Calculated properties

triclinic V₂O₅ (No. 2) / rev-vdW-DF2 / volume 13.4 Å³/atom; vs experimental value: V2O5 (Pmmn): volume 12.91 Å³/atom (diffraction)
orthorhombic SnCdPb₂Te₄ (No. 66), +1.6% uniaxial strain along [100] / GGA-PBEsol / volume 31.3 Å³/atom
cubic perovskite NbSrO₃ (No. 221) / LAK / density of states within about 0.2 eV of the Fermi level 0.246 states/eV per atom
LiMgPdSn-type GaCoFeMn / OFR2 / density of states within about 0.2 eV of the Fermi level 1.308 states/eV per atom / mean Fermi velocity 1.567 10⁵ m/s / spin polarisation near the Fermi level -12.22 % / largest spin moment on one atom 2.430 μB
orthorhombic Ga₂CuTe₄ (No. 40) / MACE-MPA-0 (machine-learned potential) / volume 30.4 Å³/atom
RaMnTeO6 (P312) / SCAN / elastic constant C33 112.6 GPa / elastic constant C44 32.36 GPa / largest spin moment on one atom 2.718 μB / Poisson's ratio (Hill average) 0.320 / longitudinal speed of sound in a polycrystal 4.949 km/s / transverse speed of sound in a polycrystal 2.545 km/s
RbKCu2C4 (P-4m2) / HSE06 hybrid DFT (remark: doubtful: two programs disagree under PBEsol) / lattice constant c 8.167 Å
orthorhombic Rh₃Co₂Ru₃ (No. 25), at 5 GPa / GGA-PBEsol / lattice constant a 2.644 Å / lattice constant b 4.160 Å / lattice constant c 9.083 Å / density 12.13 g/cm³ / mean distance to the nearest neighbour 2.564 Å / shortest distance from Ru to its first shell of neighbours 2.542 Å